| Compound | Space group | System | Theory | Mean atomic volume [A^3/atom] | observed |
|---|---|---|---|---|---|
| Ba2As | I4/mmm | - | r²SCAN+rVV10 | 37.1 | volume 38.07 Å³/atom (diffraction) |
| Mn2V3O8 | C2/m | - | r²SCAN+U | 11.0 | - |
| Ir2VAl | Fm-3m | - | PBE | 14.1 | - |
| SrAu2Ge2 | P4/nmm | - | r2SCAN | 21.5 | SrAu2Ge2 (I4/mmm): volume 21.05 Å³/atom (diffraction) |
| barium cuprate (BaCuO₂) | I4/mmm | - | r2SCAN | 15.3 | - |
| uranium monosilicide (USi) | Cmcm | - | r2SCAN | 20.0 | - |
| trirhenium nonachloride (ReCl₃) | R32 | - | r²SCAN+rVV10 | 27.7 | ReCl3 (R-3m): volume 26.13 Å³/atom (diffraction) |
| strontium lutetium oxide (SrLu₂O₄) | P2/m | - | r2SCAN | 16.1 | - |
| NaBaCdAs₂ | Pmmm | - | HSE06 | 26.8 | - |
| Li₂CrCl₂F₂ | Fdd2 | - | r²SCAN+U | 16.0 | - |
| CuAu-ordered copper indium disulfide | - | - | PBE | 21.8 | CuInS2 (I-42d): volume 21.20 Å³/atom (diffraction) |
| Hf₂Ni₂Al | P4/mbm | - | r2SCAN | 15.8 | - |
| YSnSe₂Cl | Pnma | treated as non-magnetic | PBE | 31.8 | - |
| U3CS | C2 | - | r2SCAN | 18.5 | - |
| Mg₂Ni₃Sn | P3̄m1 | - | r2SCAN | 14.1 | - |
| K₂LiInP₂ | Ibam | - | r²SCAN+rVV10 | 24.8 | - |